{"formula": "F1 O1 Pu1", "sg": "P4/nmm", "case": "(100) face, 9.8 Å thin film", "xc": "DFT-PBEsol", "remark": "doubtful", "work function φ [eV]": 2.42}
{"formula": "Au1 Ge1 Rh1 S4", "sg": "Imma", "xc": "DFT-HSE06", "theoretical band gap [eV]": 1.40}
{"formula": "anatase TiO2", "case": "(101) face, 14.0 Å thin film", "xc": "r2SCAN+D3(BJ)-ATM", "γ_surf [J/m²]": 0.82, "measured": "TiO2 (anatase, I41/amd): mean surface energy = 0.74 J/m² (anhydrous surface)"}
{"formula": "Hf2NbTe6", "sg": "C2/m", "case": "sheet, 1 layer", "xc": "r2SCAN+D3(BJ)", "average nearest-neighbor distance [Å]": 2.846, "vertical distance between the top and bottom atoms [Å]": 3.583, "a-axis length [Å]": 3.868, "unit-cell edge length b [Å]": 20.11}
{"formula": "CuAl2-type Fe2B", "xc": "DFT-PBEsol", "cell volume per atom [Å^3/atom]": 8.7, "measured": "volume = 9.24 Å³/atom (diffraction)"}
{"formula": "S1 Se1 Zr1", "sg": "P2/m", "case": "two-dimensional (2D) nanosheet, N = 3 layers", "xc": "vdW-DF", "average electron effective mass [m_e]": 0.41}
{"formula": "Li1 Nb1 O2", "sg": "R3m", "case": "(11-20) face, 5.8 Å thin film", "xc": "DFT-HSE06", "theoretical band gap [eV]": 0.70}
{"formula": "Al4 Ge1 Pt1", "sg": "P4/mmm", "xc": "PET-MAD-S 1.6 (machine-learned potential)", "frequency of the lowest Γ-point optical mode (negative values denote imaginary frequencies) [cm-1]": 125.8}
{"formula": "Ba2 O6 Sn1 Zr1", "sg": "Fm-3m", "case": "substitutional Bi on the Sn site, 1-in-4 replacement", "xc": "DFT-r2SCAN", "remark": "doubtful", "total magnetization of the cell [μB]": 0.407, "max. atomic spin moment ms [μB]": 0.076}
{"formula": "Ba2 O6 Ru1 Sr1", "sg": "R-3", "xc": "DFT (LDA)", "remark": "not the ground state", "N(E) within ~0.4 eV of EF [states/eV per atom]": 0.509, "near-EF spin polarization [%]": 35.08, "max. atomic spin moment ms [μB]": 0.930}
{"formula": "Cu2 Ga1 Mn1", "sg": "P4/mmm", "case": "substitutional In on the Ga site, 1-in-8 replacement", "xc": "DFT-r2SCAN", "a-axis length [Å]": 3.727, "unit-cell parameter c [Å]": 3.763, "average bond length at the dopant site (12 nearest neighbors) [Å]": 2.703, "volumetric strain based on volume per atom [%]": 1.927}
{"formula": "Al2 C1 Ta3", "sg": "P4_132", "xc": "DFT-PBEsol", "formation energy per atom [eV/atom]": -0.48}